{"formula": "PbSnSTe", "sg": "Cm", "case": "(010) surface, 8.6 Å film", "xc": "DFT (LDA)", "ionization energy [eV]": 4.66}
{"formula": "MoVS3Se", "sg": "Pmm2, no. 25", "case": "neutral Se-on-S antisite defect (site 3 of 3), 24-atom simulation cell, with respect to the elemental phases", "xc": "MACE-MPA-0 (machine-learned potential)", "remark": "doubtful: it includes the strain energy of another functional's geometry", "energy of formation [eV]": 0.43}
{"formula": "LiAg3Ru2O6(010) surface", "sg": "C2/m, no. 12", "case": "film thickness 8.9 Å", "xc": "DFT (r2SCAN)", "nearest-neighbor distance averaged over all atoms [Å]": 1.959, "film thickness (nucleus to nucleus) [Å]": 8.759, "minimum nearest-neighbour distance [Å]": 1.770}
{"formula": "TiTaGe", "sg": "I4/mmm, no. 139", "xc": "r2SCAN-L", "density of electronic states g(E) within roughly 0.4 eV on either side of the Fermi level [states/eV per atom]": 0.622}
{"formula": "BaNi2SnSb", "sg": "P4/nmm", "xc": "PBEsol+DMFT", "largest screened d-shell local moment in the paramagnetic phase [μ_B]": 0.125, "largest instantaneous d-shell moment m_inst [μ_B]": 0.965, "quasiparticle mass enhancement": 1.368}
{"formula": "IrPtSi", "sg": "F-43m", "xc": "PET-OMAD-S (machine-learned potential)", "modulus of rigidity (Hill average) [GPa]": 87.55, "isotropic Young's modulus in the Voigt–Reuss–Hill (VRH) scheme [GPa]": 234.5, "elastic constant C11 [GPa]": 444.2, "elastic constant C12 [GPa]": 142.7, "elastic constant C44 [GPa]": 59.87, "Poisson's ratio (Hill)": 0.339}
{"formula": "Ti3Pt2NiSi3(11-20) surface", "sg": "P3m1, no. 156", "case": "film thickness 8.1 Å", "xc": "MS-PBEl", "computed lowest direct bandgap [eV]": 0.190}
{"formula": "discandium carbide", "sg": "P-3m1, no. 164", "case": "Ir incorporated on the Sc sublattice, substituted fraction x = 1/18", "xc": "hybrid DFT (HSE06)", "energy of substitution [eV]": 0.36}
{"formula": "Sr3Cu4As4", "sg": "P-3m1, no. 164", "case": "La incorporated on the Sr sublattice (site 2 of 2), substituted fraction x = 1/9", "xc": "DFT (LDA)", "density of electronic states g(E) within roughly 0.4 eV on either side of the Fermi level [states/eV per atom]": 0.362}
{"formula": "SrSiAs2(110) surface", "sg": "I-42d, no. 122", "case": "film thickness 7.5 Å", "xc": "GW (G0W0@r2SCAN)", "computed band-gap energy [eV]": 2.52}
{"formula": "AlB2-type terbium diboride", "xc": "hybrid DFT (HSE06)", "density of electronic states g(E) within roughly 0.2 eV on either side of the Fermi level [states/eV per atom]": 0.276, "spin polarization P close to the Fermi level [%]": -25.53, "largest local spin magnetic moment μ_spin [μ_B]": 6.157, "expt.": "ordered moment 8.3 μB (for Tb, 5 K, neutron powder diffraction)"}
{"formula": "CuBiO3(001) surface", "sg": "P2_1/c, no. 14", "case": "film thickness 4.2 Å", "xc": "hybrid DFT (HSE06)", "computed lowest direct bandgap [eV]": 2.041}
{"formula": "TaIr3Al2", "sg": "P4/mmm, no. 123", "xc": "r2SCAN-L", "density of electronic states g(E) within roughly 0.4 eV on either side of the Fermi level [states/eV per atom]": 0.302}
{"formula": "NbIr3", "sg": "Pm-3m", "case": "Rh substituting for Ir, 1 in 24", "xc": "v2-sregTM", "density of electronic states g(E) within roughly 0.4 eV on either side of the Fermi level [states/eV per atom]": 0.426}
{"formula": "Pb6S2SeTe3", "sg": "C2/m, no. 12", "case": "neutral vacant S site, 36-site supercell", "xc": "M08-HX", "remark": "doubtful", "computed widest DOS gap near the Fermi level EF [eV]": 2.242}
{"formula": "La4Cu4O4SSe3", "sg": "P4mm", "case": "neutral S interstitial, 32-atom cell", "xc": "HISS", "computed widest DOS gap near the Fermi level EF [eV]": 2.382, "computed energy of the lowest unoccupied state relative to the highest occupied state [eV]": 2.382}
{"formula": "Rh2Co5", "sg": "R-3m, no. 166", "case": "Ir incorporated on the Co sublattice (site 1 of 3), dopant: Ir, 20%", "xc": "DFT (r2SCAN)", "density of electronic states g(E) within roughly 0.4 eV on either side of the Fermi level [states/eV per atom]": 1.066, "spin polarization P close to the Fermi level [%]": -42.08, "net magnetic moment of the simulation cell (spin only) [μ_B]": 8.941, "largest local spin magnetic moment μ_spin [μ_B]": 2.082}
{"formula": "MoAl5", "sg": "P6_322, no. 182", "case": "Ge incorporated on the Al sublattice (site 2 of 3), substituted fraction x = 1/30", "xc": "TM", "remark": "doubtful: it includes the strain energy of another functional's geometry", "energy of substitution [eV]": 0.24}
{"formula": "Ti2WCo3Al3", "sg": "Amm2, no. 38", "xc": "DFT (r2SCAN)", "density of electronic states g(E) within roughly 0.4 eV on either side of the Fermi level [states/eV per atom]": 0.660}
{"formula": "BaAu3TlIn2", "sg": "Pm, no. 6", "xc": "TM", "computed band-gap energy [eV]": 0.00}
{"formula": "CsKIn3", "sg": "I4/mmm, no. 139", "xc": "DFT (r2SCAN)", "remark": "doubtful: it includes the strain energy of another functional's geometry", "ΔEf [eV/atom]": -0.27}
{"formula": "potassium tetrabromoplatinate", "sg": "P4/mmm, no. 123", "case": "Se incorporated on the Br sublattice, substituted fraction x = 1/16", "xc": "r2SCAN+D3(BJ)", "remark": "doubtful: the result may have an error that comes from the set-up or the analysis", "largest local spin magnetic moment μ_spin [μ_B]": 0.368}
{"formula": "BeCN2", "sg": "I-4m2", "xc": "hybrid DFT (HSE06)", "CBM effective mass [mₑ]": 0.69}
{"formula": "TaNbSe8ICl", "sg": "P1", "xc": "rev-vdW-DF2", "Ta2Se8ICl–Nb2Se8ICl mixing energy (P1 endmembers as reference) [meV per atom]": -0.271}